First-principles data

formula & space group & case & method & remark & calculated band gap [eV] & measured \\
\hline
wurtz-stannite Li2CdSnS4 & - & - & hybrid DFT (HSE06) & - & 3.06 & optical gap 3.26 eV (diffuse-reflectance spectroscopy) \\
SrPbSiO4 & P2_12_12_1 & - & DFT (r2SCAN) & - & 4.21 & - \\
bismuth nickel oxide (BiNiO4) & I4_1md & - & r²SCAN+U & - & 0.30 & - \\
strontium aluminum oxide (SrAl2O4) & C2 & - & hybrid DFT (HSE06) & - & 5.90 & SrAl2O4 (P21): band gap 6.5 eV \\
copper beryllium gallium selenide (CuBeGaSe3) & C222_1 & - & hybrid DFT (HSE06) & - & 2.15 & - \\
Y3Sc & P63/mmc & - & DFT (r2SCAN) & - & 0.00 & - \\
cesium terbium sulfide (CsTbS2) & P6_3/mmc & - & an optimally tuned hybrid & 4f levels left out & 3.80 & - \\
intermetallic Y3Ni6Pb5 & Immm & - & DFT (r2SCAN) & - & 0.00 & - \\
CsAgCO3 & Ibca & - & hybrid DFT (HSE06) & - & 3.98 & - \\
cesium cadmium arsenide (CsCd4As3) & P4/mmm & - & DFT (r2SCAN) & - & 0.62 & - \\
potassium cadmium antimonide (KCdSb) & P6_3/mmc & - & hybrid DFT (HSE06) & - & 0.83 & - \\
β-Sr2CrO4 & - & - & r²SCAN+U & - & 1.97 & Sr2CrO4 (I4/mmm): band gap 0.3 eV (film, in-plane optical conductivity) \\
silver tin selenide (Ag3Sn4Se8) & C2/m & - & r²SCAN+rVV10 & - & 0.00 & - \\
ZnInAlTe4 & I-4 & - & hybrid DFT (HSE06) & - & 1.91 & - \\
Zn4MnIn2Te8 & I-4m2 & - & hybrid DFT (HSE06) & - & 1.47 & - \\
Tl2MnCl4 & P21/m & - & hybrid DFT (HSE06) & - & 4.35 & - \\
copper cadmium indium selenide (Cu2CdIn2Se5) & Cm & - & hybrid DFT (HSE06) & - & 0.57 & - \\
Hf12Zn12SiN4 & F-43m & no spin & DFT (r2SCAN) & - & 0.00 & - \\
GdHCl2 & P6_3/mmc & - & hybrid DFT (HSE06) & - & 5.34 & - \\
Li3AsO4 & Pmn21 & - & PBE0 & - & 7.30 & - \\
argutite (GeO2) & - & - & hybrid DFT (HSE06) & - & 3.74 & optical gap 5.35 eV (rutile, direct-allowed transition) \\
bismuth palladium telluride (BiPdTe) & P2_13 & - & HSE06 with spin-orbit coupling & - & 0.00 & band gap 0 eV (cobaltite type, a metal, no gap) \\
copper manganese tungsten selenide (Cu6MnWSe8) & P-4m2 & - & hybrid DFT (HSE06) & - & 0.00 & - \\
sodium yttrium oxide (Na5YO4) & Pbca & - & hybrid DFT (HSE06) & - & 3.93 & - \\
LiAlZrO4 & Imma & - & hybrid DFT (HSE06) & - & 5.48 & - \\
zinc beryllium sulfide (Zn3BeS4) & R3m & - & hybrid DFT (HSE06) & - & 3.75 & - \\
copper cadmium gallium sulfide (CuCd2GaS4) & Pmn2_1 & - & DD-r²SCANH with spin-orbit coupling & - & 2.17 & - \\
Ho(OH)2Br & P2_1/m & - & HSE06+D3 & 4f levels left out & 5.19 & - \\
AgAsSe2 & R-3m & - & r²SCANh & - & 0.46 & AgAsSe2 (rocksalt (B1), Fm-3m): band gap 0.9 eV \\
Gd8Lu7GaO24 & P-1 & - & DFT (r2SCAN) & - & 4.24 & - \\
praseodymium scandium sulfide (PrScS3) & Pnma & - & DFT (r2SCAN) & 4f levels left out & 2.20 & - \\
NaInSe2 & R-3m & - & hybrid DFT (HSE06) & - & 1.84 & - \\